DFT results

* monoclinic C<sub>14</sub>H<sub>10</sub>Br<sub>2</sub> in P2<sub>1</sub>/c, monoclinic, pressurized to 1.5 GPa: rVV10 hole mass (harmonic mean over directions) 4.182 m_e
* tetragonal Pt<sub>5</sub>CuP (platinum copper phosphide) in P4/mmm, tetragonal, in the unit cell of Pt<sub>5</sub>AgP: SCAN density of states within about 0.2 eV of the Fermi level 0.776 states/eV per atom
* monoclinic PbGe<sub>2</sub>Br<sub>6</sub> in C2/m, monoclinic: PBEsol (remark: doubtful: it relaxed to a cell whose proportions differ from the given one's by over 8%) hole mass (harmonic mean over directions) 1.949 m_e
* RbNbO3 in R3m, on the lattice of KNbO3: r2SCAN bulk modulus 147 GPa
* monoclinic intermetallic LaPd<sub>4</sub>Al<sub>3</sub> in C2/m, monoclinic, (0001) in-plane biaxial strain of -2%: HSE06 computed band gap 0.00 eV
* trigonal silicon(IV) selenide (SiSe<sub>2</sub>) in P-3m1, trigonal, (0001) in-plane biaxial strain of +2.25%: MACE-MPA-0+D3(BJ) (machine-learned potential) energy relative to the unstrained cell 11.89 meV/atom, mean in-plane stress, positive in tension 3.909 GPa
* tetragonal intermetallic Cd<sub>5</sub>Al<sub>2</sub> in I4/mmm, tetragonal, pressurized to 2.5 GPa: r2SCAN+SOC volume 20.3 Å³ per atom
* tetragonal intermetallic Sr<sub>2</sub>PtAuAl<sub>12</sub> in I4/mmm, tetragonal: AM05 volume 19.9 Å³ per atom
* triclinic intermetallic Pd<sub>2</sub>Li<sub>13</sub> in P-1, triclinic: PET-OMat-S (machine-learned potential) (remark: without LO-TO splitting) top optical phonon 380 cm⁻¹
* monoclinic C<sub>28</sub>H<sub>18</sub>N<sub>2</sub>O<sub>2</sub> in P2<sub>1</sub>/c, monoclinic, pressurized to 4.5 GPa: r2SCAN+D3(BJ) volume 7.7 Å³ per atom [expt.: C28H18N2O2 (P21/c) at ambient pressure: volume = 9.75 Å³/atom (296 K, diffraction)]
* tetragonal intermetallic Hf<sub>4</sub>Ru<sub>3</sub>Zn in P4/mmm, tetragonal: SevenNet-l3i5 (machine-learned potential) (remark: without LO-TO splitting) top optical phonon 180 cm⁻¹
* cubic neptunium phosphide (NpP) in Fm-3m, cubic: PBEsol density 10.56 g/cm³, mean distance to the nearest neighbour 2.762 Å, lattice constant a 5.524 Å, mean distance from the P site to its 6 nearest neighbours 2.762 Å [expt.: a = 5.615 Å (NaCl type)]
* VRu8 in I4/mmm: PET-OMat-S (machine-learned potential) bulk modulus 278 GPa
* tetragonal TaV<sub>2</sub>Mo<sub>2</sub>Si<sub>10</sub> (tantalum vanadium molybdenum silicide) in I4/mmm, tetragonal: MACE-MPA-0 (machine-learned potential) bulk modulus 224 GPa
* monoclinic CuSn<sub>2</sub>Sb<sub>3</sub> (copper tin antimonide) in Cm, monoclinic: HSE06 density of states within about 0.4 eV of the Fermi level 0.133 states/eV per atom
* tetragonal LaCsSi<sub>2</sub>O<sub>6</sub> in P4/mmm, tetragonal: SevenNet-0 (machine-learned potential) lowest optical phonon at the zone centre (negative if imaginary) -324.5 cm⁻¹
* orthorhombic Mo<sub>2</sub>InGaO<sub>8</sub> (molybdenum indium gallium oxide) in Imm2, orthorhombic, +1.5% [001]/[010] shear strain: PBEsol density of states within about 0.4 eV of the Fermi level 0.379 states/eV per atom, spin polarisation near the Fermi level 39.74 %, largest spin moment on one atom 0.552 μB, energy relative to the unstrained cell 0.825 meV/atom, shear stress 1.562 GPa
* orthorhombic intermetallic MnCoNi<sub>14</sub> in Amm2, orthorhombic: HSE06 computed band gap 0.00 eV
* monoclinic ordered GaTe<sub>0.25</sub>Se<sub>0.75</sub> in Cm, monoclinic, uniaxial strain ∥ [010]: +1.6%: SCAN computed smallest direct gap 0.908 eV
* triclinic FeSCl<sub>7</sub> in P1, triclinic: PET-OMat-S+D3(BJ) (machine-learned potential) lowest optical phonon at the zone centre (negative if imaginary) 35.08 cm⁻¹
* B7As3Sb4 in R3, -1.2% biaxial strain in the (0001) plane: HSE06 volume 15.6 Å³ per atom
* tetragonal LaRuMnSi<sub>2</sub> (lanthanum ruthenium manganese silicide) in I-4m2, tetragonal: r2SCAN lowest optical phonon at the zone centre (negative if imaginary) 140.7 cm⁻¹
* trigonal ScNbN<sub>2</sub> (scandium niobium nitride) in P3m1, trigonal: PBEsol volume 10.7 Å³ per atom
* tetragonal YSc<sub>2</sub>InC (yttrium scandium indium carbide) in P4/mmm, tetragonal: PBEsol energy of formation -0.66 eV per atom